Computed values

With DFT (PBEsol), we obtain for Mg2ScCu (P4mm) an average DOS within approximately ±0.4 eV of the Fermi level of 0.653 states/eV per atom, a modulus of rigidity (Hill average) of 33.40 GPa, a polycrystalline Young's modulus (Hill) of 83.08 GPa, an elastic constant C11 of 98.34 GPa, an elastic constant C12 of 26.72 GPa and an elastic constant C13 of 42.44 GPa.
With MACE-MPA-0 (machine-learned potential), we obtain for Co2Ni3 (C2/m) a modulus of rigidity (Hill average) of 114.6 GPa, a polycrystalline Young's modulus (Hill) of 293.1 GPa, a highest Γ-point phonon frequency of the simulation cell of 252.4 cm⁻¹, a Poisson's ratio from the Hill-averaged bulk and shear moduli of 0.279, a longitudinal sound velocity vl (polycrystalline) of 6.483 km/s and a polycrystalline shear wave velocity of 3.587 km/s. As measured, Co0.4Ni0.6 (alloy, Fm-3m) has a Young's modulus of 199.07 GPa (film, electrodeposited).
With DFT (PBEsol), we obtain for Mn2FeB2 (P4/mbm) a ΔHf of -0.45 eV per atom.
Calculations on a 2D slab of AsP (R-3m) (2-layer) with PBEsol+D3 yield a calculated band gap of 1.10 eV. In experiments on bulk P0.5As0.5 (alloy, Cmce), the band gap is 0.26 eV (absorption edge from polarised infrared reflection).
Calculations on the (010) surface plane of AlCu (P2_1/m) (slab thickness = 11.9 Å) with DFT (LDA) (remark: doubtful: it includes the strain energy of another functional's geometry) yield an E_surf of 1.63 J/m^2.
Calculations on the neutral copper vacancy in MgScPtCu (F-43m) (32-atom simulation cell) with hybrid DFT (HSE06) yield an average DOS within approximately ±0.4 eV of the Fermi level of 0.483 states/eV per atom.
With DFT (PBEsol), we obtain for the (110) surface of Ti2CrCo (P4/mmm) (8.4 Å film) a WF of 4.37 eV.
Calculations on neutral aluminum on the antimony site (site 4 of 4) in In6AlSb7 (Imm2) (28-atom simulation cell) with hybrid DFT (HSE06) yield a calculated width of the largest electronic gap close to EF of 0.287 eV and a calculated E_LUMO − E_HOMO of 0.000 eV.
With hybrid DFT (HSE06), we obtain for a lithium atom occupying a zinc lattice site in Y2Co2Zn (P4/mbm) (1 of 6 replaced) (remark: doubtful: it relaxed to a cell whose proportions differ from the given one's by over 8%) an average DOS within approximately ±0.4 eV of the Fermi level of 0.449 states/eV per atom, a spin polarization P close to the Fermi level of -1.84 %, a total magnetization of the cell of 10.94 Bohr magnetons and a maximum spin magnetic moment on a single atom of 1.813 Bohr magnetons.
With SevenNet-0 (machine-learned potential), we obtain for the (11-20) surface of Li6AsSb (P-6m2) (6.7 Å film) an E_surf of 0.50 J/m^2.
With r²SCAN+D3(BJ)-ATM, we obtain for an antimony atom occupying a magnesium lattice site in magnesium aluminum oxide (Cmcm) (1 of 10 replaced) a calculated width of the largest electronic gap close to EF of 2.993 eV and a calculated E_LUMO − E_HOMO of 1.233 eV.
With optB88-vdW, we obtain for In substituting for Sn (site 6 of 7) in Sn7GeSi6 (R3m) (1 in 21) an average DOS within approximately ±0.4 eV of the Fermi level of 0.133 states/eV per atom.
Calculations on neutral selenium on the tellurium site in ordered ZnS0.5Se0.25Te0.25 (P-4m2) (vs. pure elements, 32 atoms/cell) with r²SCAN+rVV10 yield a formation enthalpy of -0.78 eV.
Calculations on ordered HfSSe0.25Te0.75 (P3m1) with r²SCAN+D3(BJ) yield an average DOS within approximately ±0.4 eV of the Fermi level of 0.225 states/eV per atom.
With DFT (r2SCAN), we obtain for a silver atom occupying a platinum lattice site (9-fold site) in HfPt2NiSi4 (Pm) (1 of 8 replaced) an a of 5.478 Å, a b-axis lattice constant of 3.715 Å, a unit-cell edge length c of 5.972 Å, an average distance from the dopant site to its 9 nearest neighbors of 2.739 Å and a relative variation of the volume per atom of 1.277 %.
Calculations on the (11-20) surface of FeCoNi2 (P-3m1) (6.2 Å film) with DFT (PBEsol) yield a calculated band gap of 0.00 eV.
With r²SCAN+D3(BJ), we obtain for the neutral strontium vacancy in BaSrBiAt (R3m) (28-atom simulation cell) a total magnetization of the cell of 2 Bohr magnetons and a maximum spin magnetic moment on a single atom of 0.356 Bohr magnetons.
Calculations on RuRh2Ga3 (P4/mmm) with hybrid DFT (HSE06) yield an average DOS within approximately ±0.4 eV of the Fermi level of 0.193 states/eV per atom.
With DFT (r2SCAN), we obtain for the (10-11) surface of Rh4Cu (R-3m) (9.2 Å film) an E_surf of 2.51 J/m^2.
With hybrid DFT (HSE06), we obtain for CdAtCl (C2) a directionally averaged hole effective mass (harmonic mean) of 1.752 m0 and a ΔE_mix vs. I-42d CdAt2 and I-42d CdCl2 of 4.532 meV/atom.
With HISS, we obtain for the (101) surface plane of Nb2VSi2 (P4/mbm) (slab thickness = 12.4 Å) an average DOS within approximately ±0.2 eV of the Fermi level of 0.414 states/eV per atom.
With DFT (LDA), we obtain for a lead atom occupying a germanium lattice site in germanium diiodide (P6_3mc) (1 of 8 replaced) (remark: doubtful: it includes the strain energy of another functional's geometry) an energy of substitution of -0.64 eV.
Calculations on a silicon atom occupying an aluminum lattice site in La6Al2NO (Fm-3m) (1 of 8 replaced) with DFT (PBEsol) yield an average DOS within approximately ±0.4 eV of the Fermi level of 0.578 states/eV per atom.
Calculations on neutral antimony on the cadmium site in RaCdSbF (P4/nmm) (vs. pure elements, 32 atoms/cell) with r²SCAN+D3(BJ)-ATM (remark: doubtful) yield a formation enthalpy of 1.92 eV.
Calculations on the neutral sulfur vacancy (next to 2 Cd and 2 Zn) in ordered Cd0.25Zn0.75S0.5Te0.5 (Pm) (32-atom simulation cell) with DFT (r2SCAN) yield an avg. 1NN radial relaxation around the defect (+ outward, − inward) of -0.202 Å and a maximum host-atom displacement Δr_max of 0.688 Å.
Calculations on the neutral silver vacancy (5-fold site) in Sr2Ag3In4Sn (P-4m2) (30-atom simulation cell) with DFT (r2SCAN) yield an average DOS within approximately ±0.4 eV of the Fermi level of 0.418 states/eV per atom.
With DFT (r2SCAN), we obtain for the (110) surface plane of CdSn4Te5 (I4/mmm) (slab thickness = 9.4 Å) an ionization potential of 4.08 eV.
Calculations on ordered Cd0.1Hg0.1Zn0.8S0.2Te0.8 (Cm) with DFT (PBEsol) yield a ΔE_mix vs. R3m HgZn4STe4 and R3m CdZn4STe4 of 0.115 meV/atom.
With HSEsol, we obtain for the (110) surface plane of VIr2Zn (P4/mmm) (slab thickness = 7.9 Å) (remark: doubtful: it includes the strain energy of another functional's geometry) an E_surf of 2.85 J/m^2.
With rMS-RPBEl, we obtain for Mo2WAl3O12 (C2/m) (remark: doubtful: it includes the strain energy of another functional's geometry) a ΔE_mix vs. Cmmm WAlO4 and Cmmm MoAlO4 of -39.33 meV/atom.
Calculations on Fe9Al7In5 (P1) with PET-OMat-S (machine-learned potential) yield a modulus of rigidity (Hill average) of 47.50 GPa, a polycrystalline Young's modulus (Hill) of 123.7 GPa, a highest Γ-point phonon frequency of the simulation cell of 386.8 cm⁻¹, a ΔE_mix vs. C2/m Fe3Al4 and C2/m Fe3In4 of 63.28 meV/atom, a Poisson's ratio from the Hill-averaged bulk and shear moduli of 0.302 and a longitudinal sound velocity vl (polycrystalline) of 5.070 km/s.
Calculations on a neutral Se vacancy (site 2 of 3) in Sn2Pt2S5Se3 (Pm) (24-atom cell) with HSE06+D3(BJ) yield a calculated width of the largest electronic gap close to EF of 0.421 eV and a calculated E_LUMO − E_HOMO of 0.421 eV.